Calculated properties

Compound & Symmetry & System & Method & Remark & Result & measured \\
\hline
BaSb2 & Pa-3 & - & PET-OMat-S (machine-learned potential) & - & lowest optical phonon at the zone centre (negative if imaginary) -27.71 cm⁻¹ & - \\
WCoAl2 & P4/mmm & - & SCAN & - & density of states within about 0.2 eV of the Fermi level 0.474 states/eV per atom; mean Fermi velocity 4.663 10⁵ m/s & - \\
ordered Sn0.5Ge0.5Si2N4 & R3m & - & HSE06@PBE & - & calculated band gap 3.43 eV & - \\
Th2Cu & I4/mcm & - & r2SCAN meta-GGA & - & volume 25.5 Å³ per atom & volume 26.00 Å³/atom (diffraction) \\
ordered In0.25Sc0.25Al0.5N & P3m1 & +1% (10-10) biaxial strain & SevenNet-l3i5 (machine-learned potential) & - & volume 13.1 Å³ per atom & - \\
SnHfS4 & Cmmm & - & DFT (PBEsol) & - & energy of formation -0.88 eV per atom & - \\
NiAu2AgSn4 & P2/m & - & DFT-LDA & - & density of states within about 0.2 eV of the Fermi level 0.367 states/eV per atom & - \\
h-BN & P6_3/mmc & +1% (0001) biaxial strain & HSE06@PBE & - & calculated smallest direct gap 4.761 eV & BN (hexagonal (h-BN), P63/mmc): smallest direct gap 6.4 eV (film, 300 K, photocurrent spectroscopy) \\
InB3N4 & Imm2 & - & PET-OMat-S+D3(BJ) (machine-learned potential) & without LO-TO splitting & top optical phonon 1612 cm⁻¹ & - \\
Ga2Al2P3Sb & Pm & - & rSCAN & doubtful: it includes the strain energy of another functional's geometry & energy of formation -0.51 eV per atom & - \\
In2AlP3 & I-4m2 & - & r2SCAN meta-GGA & - & calculated band gap 1.79 eV & - \\
HfSi5N8 & R-3m & - & DFT (PBEsol) & - & energy of formation -1.02 eV per atom & - \\
ordered W0.75Mo0.25Se2 & Imm2 & +2% (010) biaxial strain & PBE+D3(BJ) & - & lattice constant a 3.346 Å; lattice constant b 25.35 Å; lattice constant c 5.796 Å; density 8.643 g/cm³; mean distance to the nearest neighbour 2.546 Å; shortest distance from W to its first shell of neighbours 2.541 Å & - \\
W2MoO9 & Cmmm & (001) biaxial strain, ε∥ = -2.25%, ε⊥ = 0 & DFT (PBEsol) & - & energy relative to the unstrained cell 23.86 meV/atom; mean in-plane stress, positive in tension -11.38 GPa & - \\
Ge2SnTiO6 & P4/mmm & - & SevenNet-0 (machine-learned potential) & without LO-TO splitting & top optical phonon 865 cm⁻¹ & - \\
WPdGe2 & P21 & - & DFT-LDA & - & energy of formation -0.11 eV per atom & - \\